DFT results

Within r2SCANh, PbTiO3 [Pbam] is found to have an average volume per atom of 12 A^3/atom. In the lab, PbTiO3 (P4mm) shows a volume of 12.66 Å³/atom (90 K, diffraction). Within r2SCAN+rVV10, InMo3Tc3Se8 [R3] is found to have a ΔEf of -0.6 eV/atom. MgBe4TeSe4 [I-4, #82] (bands: hse06, direction: fastest, kelvin: 300, field: 100, length: 50) was studied in ensemble Monte Carlo (on r2SCAN's valleys corrected by HSE06), where its longitudinal electron mobility (∥ E, Monte Carlo) equals 360 cm²/Vs. Within DFT (r2SCAN), YCuZnAsP [P3m1, #156] is found to have a net spin moment of 0.0 μB per atom. MgHfS3 [R-3] was studied in r2SCAN+rVV10, where its theoretical electronic band gap equals 2.1 eV. Within DD-r2SCANH with spin-orbit coupling, MgBe25Te26 [P3] is found to have a theoretical electronic band gap of 3.0 eV. Within hybrid DFT (HSE06), BiMnSbO6 [P312, #149] is found to have a theoretical Eg (direct) of 3.03 eV. Within r2SCAN+rVV10, GeOsS [Pmn2_1, #31] is found to have a ΔEf of -0.3 eV/atom. Within AMSET without the carriers' screening of phonons (r2SCAN's bands fitted to HSE06's, with spin-orbit coupling), ScSbSe3 [R3m] (temperature: 600, bands: hse06, carriers: electrons, doping: 19) is found to have an n-type carrier mobility at 600 K computed with AMSET of 13 cm²/Vs, an electron mobility μe at 600 K along the second-highest-mobility axis (AMSET) of 16 cm²/Vs, a Fröhlich scattering fraction for electrons in the impurity-free crystal at 600 K of 90 %, an intrinsic electron–polar-phonon scattering rate at 600 K of 186.7 per ps, an electron drift mobility μ computed using AMSET at a carrier density of 10¹⁹ cm⁻³ and 600 K of 12 cm²/Vs and a σ (AMSET, ne = 10¹⁹ cm⁻³, T = 600 K) of 19 S/cm. CsGaBr4 [Pna2_1, #33] was studied in DFT (r2SCAN), where its bulk modulus B0 equals 9 GPa. tetragonal perovskite TiSnO3 was studied in r2SCAN+U, an upper bound, where its polar well depth equals 114.6 meV atom⁻¹ and its ferroelectric switching barrier equals 114.6 meV atom⁻¹. Within DFT (r2SCAN), Ru4AlSi3 [Im-3m] is found to have a G-modulus of 130 GPa and a Young modulus of 336 GPa. Within Boltzmann equation in the hybrid HSE06, VOF [I4/m, #87] (temperature: 300) (remark: without scattering by spins, k-mesh untested) is found to have an average κL at 300 K (HSE06, BTE) of 13.18 W m-1 K-1, a lattice thermal conductivity along the least conductive direction at 300 K (BTE, HSE06) of 7.25 W m-1 K-1 and a ratio of largest to smallest principal lattice thermal conductivity at 300 K from the phonon Boltzmann equation at the HSE06 level of 3.46. Cu2Sc2Ge4O13 [P21/m] was studied in r2SCAN+U, where its theoretical Eg (direct) equals 2.77 eV and its theoretical band gap with SOC equals 2.75 eV. Within r2SCAN+rVV10, ordered InTe0.5Se0.5 [R3m, #160] is found to have a ΔEf of -0.5 eV/atom. Y2MgHf6O16 [R-3, #148] (temperature: 300, grain: 20, mass of: Y, mass: 178.5) was studied in Boltzmann equation in r2SCAN, with Y's mass set to 178.5, where its direction-averaged κL (20 nm grains, 300 K, r²SCAN phonon BTE, one element's mass changed) equals 1.75 W m-1 K-1. Au2Si [Fm-3m, #225] was studied in DFT-PBEsol, where its ΔEf equals 0.0 eV/atom. Within hybrid DFT (HSE06), BeAl2SiO6 [Pnma, #62] is found to have a theoretical Eg (direct) of 7.93 eV. Within Boltzmann equation in PET-MAD, on a structure that the potential relaxed and DFT didn't, Zn3BeSe4 [P-43m, #215] (temperature: 300) is found to have a κC/(κP + κC) at 300 K (phonon BTE, ML potential) of 1.03 %, a 4ph share of the total scattering rate of heat-carrying phonons at 300 K (phonon BTE with an ML potential) of 13.3 %, a phonon mean free path at which the normalized cumulative κL reaches 0.5 (BTE with an MLFF, T = 300 K) of 142.8 nm, an a-axis lattice thermal conductivity at 300 K (BTE, machine-learned potential) of 17.95 W m-1 K-1, a κph,b (300 K, MLIP + BTE) of 17.95 W m-1 K-1 and a κph ∥ c (300 K, BTE, ML potential) of 17.95 W m-1 K-1. Within r2SCAN+rVV10, Cd3Zn2TeSe4 [Imm2, #44] is found to have a theoretical electronic band gap of 0.8 eV. Within DFT-PBEsol, Sc2GaGeO2 [P-4m2, #115] is found to have a ΔEf of -2.1 eV/atom. Mn2ZrAl [Fm-3m, #225] was studied in DFT (r2SCAN), where its G-modulus equals 50 GPa and its Young modulus equals 125 GPa. Within r2SCAN+rVV10, CsKSb [P6_3/mmc, #194] is found to have an average volume per atom of 41 A^3/atom. Ag2SiO3 [Pca2_1, #29] was studied in r2SCAN+rVV10, where its net spin moment equals 0.0 μB per atom. Within DFT (r2SCAN), KCu4Se3 [P4/mmm] is found to have a D_calc of 5.67 g/cm3, an energy relative to the most stable decomposition products of 13 meV atom⁻¹, an E_coh of 3.45 eV/atom and a N(EF) of 0.37 per eV per atom. Within DFT (r2SCAN), Ba2YGa [Cmcm, #63] is found to have a net spin moment of 0.0 μB per atom. Within phonons at Γ and the response to a field (r2SCAN), InGaTe3Se2 [Cm] (temperature: 300, bands: hse06, carriers: electrons, doping: 19) is found to have an ε_static as supplied to AMSET of 66.5 and an effective polar-optical-phonon (POP) energy of 16 meV. Within DFT (r2SCAN), Cs6Ni3Sb2P4 [Cmcm, #63] is found to have a D_calc of 4.50 g/cm3, an energy relative to the most stable decomposition products of 64 meV atom⁻¹ and an E_coh of 2.99 eV/atom. Within r2SCAN+rVV10, PbSn2TeSe2 [Pnma, #62] (temperature: 300) is found to have a r2SCAN BTE lattice thermal conductivity along c at 300 K of 0.67 W m-1 K-1. Within PBEsol, with HSE06's band energies, chalcopyrite CuAlS2 (carriers: electrons) is found to have an acoustic phonon contribution to electron resistivity (to the nearest 5%) of 5 % and a HSE06 electron DOS effective mass of 0.50 m_e. Within DFT (r2SCAN), rutile SnO2 [P4_2/mnm, #136] is found to have a D_calc of 6.89 g/cm3, an energy relative to the most stable decomposition products of -510 meV atom⁻¹ and an E_coh of 4.81 eV/atom. As measured, it has a density of 7 g/cm³ (cassiterite, synthetic) and a cohesive energy of 4.7372 eV per atom (tetragonal, 0 K). Within the Bethe-Salpeter equation (on r2SCAN's bands, from G0W0's gap), Ba3WN4 [I-43m, #217] is found to have a theoretical first bright exciton energy (based on the G0W0 gap) of 2.80 eV.